formula; space group; system; functional; remark; result; experimental value
CaSr₂O₂ClBr; I4mm, tetragonal; -; HSE; -; calculated direct band gap 4.649 eV; -
GaY₂Lu₃N₆; P6̄m2, hexagonal; -; DSH; -; calculated direct band gap 2.588 eV; -
BiCa₂I; R3̄m, rhombohedral; -; HSE; -; calculated direct band gap 1.711 eV; -
ZnPb₄S₅; I4, tetragonal; using the Pb₄CdS₅ cell parameters; optB86b-vdW; -; calculated direct band gap 1.319 eV; -
RhLaTe; F4̄3m, cubic; -; HSE; -; "calculated direct band gap 1.540 eV; harmonic mean of the directional hole effective masses 0.219 mₑ"; -
GaAlIn₂Se₆; P1, triclinic; pressurized to 8 GPa; HSE; -; calculated direct band gap 2.014 eV; -
CdS (cadmium sulphide); P4₂/mnm, tetragonal; -; TASK; -; calculated direct band gap 2.862 eV; CdS (P63mc): band gap 2.4 eV (bulk)
ordered GaAs₀.₄Sb₀.₆; Imm2, orthorhombic; -; HSE; -; calculated direct band gap 0.668 eV; -
kesterite ZnAg₂SiS₄; -; +1.6% strain along [110], no Poisson relaxation; HISS; -; "calculated direct band gap 3.554 eV; ΔE vs. the undeformed cell 1.729 meV per atom; tension-positive uniaxial stress 1.625 GPa"; unstrained ZnAg2SiS4 (monoclinic, Pc): band gap 3.28 eV (direct)
NbSc₂KO₆; C2/m, monoclinic; using the KY₂NbO₆ cell parameters; r²SCAN; -; calculated direct band gap 3.562 eV; -
CsBrF₆ (cesium hexafluorobromate); R3̄m, rhombohedral; +0.75% isotropic strain within the (112̄0) plane; HISS+SOC; -; "calculated direct band gap 5.822 eV; ΔE vs. the undeformed cell 0.109 meV per atom; average in-plane stress (tensile positive) 0.112 GPa"; -
ordered Ga₀.₅Al₀.₅Sb; Pmc2₁, orthorhombic; -; HSE; -; "calculated direct band gap 1.097 eV; harmonic mean of the directional hole effective masses 0.170 mₑ"; -
Cu2CdSiSTe2Se; Cm; +2.4% shear strain between [100] and [010]; DD-r2SCANH; -; calculated direct band gap 1.304 eV; -
CaC2-type barium peroxide; -; +2.4% [001]/[110] shear strain; HSE; -; calculated direct band gap 3.850 eV; -
KLi2F3; Immm; -1.6% biaxial strain in the (010) plane; HISS; -; "calculated direct band gap 10.80 eV; ΔE vs. the undeformed cell 1.662 meV per atom; average in-plane stress (tensile positive) -1.511 GPa"; -
HfTiRuPtSb2; Cc; +2.4% uniaxial strain along [010], other dimensions held; r2SCAN+rVV10; -; calculated direct band gap 1.110 eV; -
SnCuLa₃Se₇; P6₃, hexagonal; uniaxially strained by -4.5% along [112̄0]; RS-DDH; -; calculated direct band gap 1.981 eV; -
ordered In₀.₂₅Al₀.₇₅N; P3m1, trigonal; -; QSGW; -; calculated direct band gap 3.449 eV; -
ordered Sn₀.₅Si₂.₅P₄; Pm, monoclinic; -; HSEsol+SOC; doubtful: the cells may differ in a second way, such as a distortion that only some of them made, so their differences needn't come from the stated change; calculated direct band gap 0.552 eV; -
BiNiSc; F4̄3m, cubic; using the YNiBi cell parameters; WC; -; calculated direct band gap 0.416 eV; -
GaY₃O₆; Cmc2₁, orthorhombic; pressurized to 12 GPa; r²SCAN; -; calculated direct band gap 4.809 eV; GaY3O6 (Cmc21) at ambient pressure: band gap 5.49 eV (powder, UV-visible absorption)
AlBP₂; P3m1, trigonal; -; rSCAN; -; calculated direct band gap 1.571 eV; -
AuSrO₂; C2/m, monoclinic; -; HSE; -; calculated direct band gap 3.144 eV; -
rock salt magnesium telluride; -; pressurized to 0.5 GPa; AM05; -; calculated direct band gap 2.181 eV; MgTe (F-43m) at ambient pressure: band gap 3.5 eV (quoted in the Experimental column of Table 1)